In experiments on ZnV2O6 (C2/m), the smallest direct gap is 2.6 eV (powder, diffuse reflectance).
Task: estimate the HSE06 hybrid DFT result for ZnV2O6 (C2).
Answer: calculated smallest direct gap 4.65 eV

Q: What does r²SCAN+U give for Fe3V2SbO12 (No. 9)?
A: The maximum altermagnetic splitting ΔE_max is 0.40 eV, the mean altermagnetic band splitting is 0.081 eV and the altermagnetic (AM) stabilisation energy ΔE = min(E_non-AM) − min(E_AM) is 20.7 meV per magnetic atom.